{"formula": "Ca4TeSI2", "sg": "P2/m", "xc": "PET-OMat-S (machine-learned potential)", "volume [Å³ per atom]": 30.7}
{"formula": "Ba2BiNbO6", "sg": "R-3", "case": "-1% biaxial strain in the (0001) plane", "xc": "PBEsol", "volume [Å³ per atom]": 15.4}
{"formula": "CaPt3Al2", "sg": "P6/mmm", "xc": "LDA", "volume [Å³ per atom]": 17.1}
{"formula": "CaMg2Sb2", "sg": "P-3m1", "xc": "PBEsol", "volume [Å³ per atom]": 27.8, "measured": "volume = 28.51 Å³/atom (diffraction)"}
{"formula": "SnGe3", "sg": "P-4m2", "case": "+0.5% biaxial strain in the (001) plane", "xc": "PET-OMAD-S (machine-learned potential)", "volume [Å³ per atom]": 25.8}
{"formula": "ZnO", "sg": "F-43m", "case": "-0.8% uniaxial strain along [110]", "xc": "PBEsol", "volume [Å³ per atom]": 11.8, "measured": "unstrained ZnO (P63mc): volume = 11.90 Å³/atom (298 K, diffraction)"}
{"formula": "Be3CdSe2Te2", "sg": "Fmm2", "xc": "PBEsol", "volume [Å³ per atom]": 21.9}
{"formula": "HfMo2CN2", "sg": "I4mm", "xc": "r2SCAN", "volume [Å³ per atom]": 11.0}
{"formula": "Ca3MgAg2", "sg": "P4/mmm", "xc": "PET-OMat-S (machine-learned potential)", "volume [Å³ per atom]": 27.6}
{"formula": "GaAlPSb", "sg": "Pmm2", "xc": "PET-OMAD-S (machine-learned potential)", "volume [Å³ per atom]": 24.2}
{"formula": "ScAlN2", "sg": "I4_1/amd", "xc": "mBEEF", "volume [Å³ per atom]": 10.0}
{"formula": "Cs3SO4F", "sg": "P-43m", "xc": "PBEsol", "volume [Å³ per atom]": 22.7}
{"formula": "Zn5Se4Te", "sg": "I-4m2", "case": "+1% (100) biaxial strain", "xc": "r2SCAN", "volume [Å³ per atom]": 24.2}
{"formula": "Mg2Cd3S2Se3", "sg": "R3m", "xc": "PET-OMAD-S (machine-learned potential)", "volume [Å³ per atom]": 25.9}
{"formula": "RuCu3Al4", "sg": "P4/mmm", "xc": "OFR2", "volume [Å³ per atom]": 12.9}
{"formula": "Hg3Zn4Se7", "sg": "I-4m2", "xc": "Stillinger-Weber (force field)", "volume [Å³ per atom]": 24.9}
{"formula": "Ta2AlW6Ti3", "sg": "Imm2", "xc": "SOGGA", "volume [Å³ per atom]": 15.9}
{"formula": "Sr2NbO4", "sg": "I4/mmm", "case": "at 10 GPa", "xc": "TM", "volume [Å³ per atom]": 13.7}
{"formula": "chalcopyrite MgGeP2", "case": "-2% (100) biaxial strain", "xc": "LDA", "volume [Å³ per atom]": 21.1}
{"formula": "Ge3Si", "sg": "P3m1", "case": "-2% biaxial strain in the (0001) plane", "xc": "AM05", "volume [Å³ per atom]": 21.6}
{"formula": "Cd3S2Te", "sg": "P3m1", "xc": "Stillinger-Weber (force field)", "volume [Å³ per atom]": 27.6}
{"formula": "Ba2AuO2Br", "sg": "R-3m", "xc": "MACE-MPA-0 (machine-learned potential)", "volume [Å³ per atom]": 28.4}
{"formula": "Ga3AlN4", "sg": "P3m1", "xc": "PBEsol", "volume [Å³ per atom]": 11.2}
{"formula": "L21 FeCo2Ge", "xc": "LDA", "volume [Å³ per atom]": 10.9}